Task: estimate the DFT-PBEsol result for LiCaGaP2 (I-4m2) (remark: without LO-TO splitting).
Answer: ω_max(Γ) 455 1/cm

Task: estimate the PET-OMat-S (machine-learned potential) result for V2MnCoAs2 (R3m, rhombohedral) ((11-20) plane strained biaxially by -1.5%) (remark: without LO-TO splitting).
Answer: ω_max(Γ) 335 1/cm

Task: estimate the DFT (LDA) result for calcium fluoride (Fm-3m, cubic) (+1% biaxial strain in (111), no Poisson relaxation) (remark: without LO-TO splitting).
Answer: ω_max(Γ) 330 1/cm
Experimentally, unstrained CaF2 (fluorite, Fm-3m) has a highest zone-centre phonon of 323 cm⁻¹ (single crystal, 300 K, Raman spectroscopy).

Task: estimate the DFT-PBE result for HgCdSSe (Pmm2, orthorhombic) (remark: without LO-TO splitting).
Answer: ω_max(Γ) 234 1/cm

Q: What does PET-OMat-S (machine-learned potential) give for Ga3PBiSb (Imm2) (remark: without LO-TO splitting)?
A: The ω_max(Γ) is 290 1/cm.

Q: What does PET-OMat-S (machine-learned potential) give for BiGeSbTe4 (I-4m2, tetragonal) (remark: without LO-TO splitting)?
A: The ω_max(Γ) is 121 1/cm.

Q: What does SevenNet-l3i5 (machine-learned potential) give for PtAgCuGa (Pmmm, orthorhombic) (remark: without LO-TO splitting)?
A: The ω_max(Γ) is 191 1/cm.

Q: What does DFT-PBEsol give for marcasite-type nickel diarsenide (+3.6% axial strain in the [010] direction) (remark: without LO-TO splitting)?
A: The ω_max(Γ) is 272 1/cm.

Task: estimate the DFT-PBE result for Li2Ag (P6/mmm, hexagonal) (remark: without LO-TO splitting).
Answer: ω_max(Γ) 398 1/cm

Task: estimate the DFT-PBEsol result for 2H-silicon carbide ((11-20) plane strained biaxially by +1%) (remark: without LO-TO splitting).
Answer: ω_max(Γ) 806 1/cm
In experiments on unstrained SiC (3C (zinc blende), F-43m), the highest zone-centre phonon is 797.5 cm⁻¹ (292 K, FTIR reflectance).

Task: estimate the PET-OMat-S (machine-learned potential) result for Ba2AlTaSe6 (P4/mmm, tetragonal) (remark: without LO-TO splitting).
Answer: ω_max(Γ) 211 1/cm

Q: What does MACE-MPA-0 (machine-learned potential) give for HfZr2SiO8 (P-4m2, tetragonal) (remark: without LO-TO splitting)?
A: The ω_max(Γ) is 704 1/cm.

Task: estimate the PET-MAD-S 1.6+D3(BJ) (machine-learned potential) result for Sc3AlN4 (Cmmm) (remark: without LO-TO splitting).
Answer: ω_max(Γ) 721 1/cm

Task: estimate the DFT (LDA) result for L10 NiCu ((001) plane strained biaxially by -1.6%) (remark: without LO-TO splitting).
Answer: ω_max(Γ) 300 1/cm

Task: estimate the DFT (LDA) result for an atomically thin sheet of Ga2SeTe2 (remark: without LO-TO splitting).
Answer: ω_max(Γ) 226 1/cm

Q: What does SevenNet-0 (machine-learned potential) give for AuNiSe2 (Amm2) (remark: without LO-TO splitting)?
A: The ω_max(Γ) is 256 1/cm.

Q: What does PET-OMat-S (machine-learned potential) give for indium antimonide-I ((111) plane strained biaxially by +2%) (remark: without LO-TO splitting)?
A: The ω_max(Γ) is 159 1/cm.
In experiments on unstrained InSb (zincblende, F-43m), the highest zone-centre phonon is 179.6 cm⁻¹ (300 K, polarized micro-Raman).

Task: estimate the PET-OMat-S (machine-learned potential) result for AlTa5C6 (P-3m1) (remark: without LO-TO splitting).
Answer: ω_max(Γ) 699 1/cm

Task: estimate the SevenNet-l3i5 (machine-learned potential) result for Ag3Au3Sn2 (R3m) (remark: without LO-TO splitting).
Answer: ω_max(Γ) 112 1/cm

Task: estimate the DFT-PBEsol result for NiZnSn2 (P-3m1, trigonal) (under 5 GPa pressure) (remark: without LO-TO splitting).
Answer: ω_max(Γ) 264 1/cm

Task: estimate the MACE-MPA-0 (machine-learned potential) result for CrNi6Al (P4/mmm, tetragonal) (remark: without LO-TO splitting).
Answer: ω_max(Γ) 306 1/cm

Q: What does DFT-PBE give for Ga3Al2As3Sb2 (I-4m2, tetragonal) (remark: without LO-TO splitting)?
A: The ω_max(Γ) is 348 1/cm.

Task: estimate the DFT-PBEsol result for Sc2InAlN4 (I-4m2, tetragonal) ((100) plane strained biaxially by +1.6%) (remark: without LO-TO splitting).
Answer: ω_max(Γ) 580 1/cm

Q: What does PET-MAD-S 1.6 (machine-learned potential) give for NaAgO (F-43m, cubic) ((001) plane strained biaxially by +1%) (remark: without LO-TO splitting)?
A: The ω_max(Γ) is 243 1/cm.